- Cr4OS5 (space group C2): r2SCAN cell volume per atom 15.6 Å³/atom
- Cr2NbN3 (space group Immm): r2SCAN cell volume per atom 9.6 Å³/atom
- Na2CaSiO4 (space group P21/m): r2SCAN cell volume per atom 12.4 Å³/atom; vs experiment: Na2CaSiO4 (P213): volume 13.08 Å³/atom (diffraction)
- CoNiPt4 intermetallic (space group C2/m): r2SCAN cell volume per atom 14.1 Å³/atom
- thulium manganese germanide (TmMn2Ge) (space group Cmcm): r2SCAN cell volume per atom 18.2 Å³/atom
- Pb3EuCl8 (space group R-3m): r²SCAN+rVV10 cell volume per atom 30.0 Å³/atom
- barium manganese oxide (Ba8Mn2O9) (space group P-4m2): r2SCAN cell volume per atom 19.9 Å³/atom
- W16O43Cl10 (space group P2): r2SCAN cell volume per atom 21.5 Å³/atom
- CsCuZrTe3 (space group P21/m): r²SCAN+rVV10 cell volume per atom 33.1 Å³/atom
- lead tin bromide (PbSnBr4) (space group Pmn2_1): optB86b-vdW cell volume per atom 30.2 Å³/atom
- Ir2SbAsTe2 (space group Pc): r2SCAN cell volume per atom 21.2 Å³/atom
- CrBaPF (space group P4/nmm): r2SCAN cell volume per atom 20.6 Å³/atom